Lattice constant a, by material and method

L12 ZrAl3 (Pm-3m). Calculations give 4.071 Å with GGA-PBEsol, 4.102 Å with GGA-PBE and 4.085 Å with r2SCAN meta-GGA. In the lab it is 4.073 Å (L1_2, metastable cubic phase) and 4.08 Å.

KZnF3 fluoroperovskite. Calculations give 4.128 Å with GGA-PBE. In the lab it is 4.056 Å (cubic perovskite), 4.05 Å and 4.058 Å (cubic perovskite).

PrO (Fm-3m). Calculations give 4.911 Å with GGA-PBEsol. Measurements give 5.031 Å (powder).

N (P63/mmc). Calculations give 3.668 Å with HSE06+D3. Experiment gives 4.03 Å (hexagonal, 39 K) and 4.04 Å (β, A3, 40 K).

Be12Nb (I4/mmm). Calculations give 7.332 Å with r2SCAN meta-GGA. Experiment gives 7.376 Å (ThMn12 type).

MgLu4Ni (F-43m). Calculations give 13.32 Å with GGA-PBE. Measurements give 13.367 Å (X-ray diffraction).

Eu4OCl6 (P63mc). Calculations give 9.556 Å with PBE+U. In the lab it is 9.446 Å (diffraction) and 9.441 Å (X-ray diffraction).

Er2O2Se (P-3m1). Calculations give 3.742 Å with GGA-PBEsol. In the lab it is 3.792 Å (diffraction) and 3.792 Å (single crystal, 100 K, single-crystal X-ray diffraction).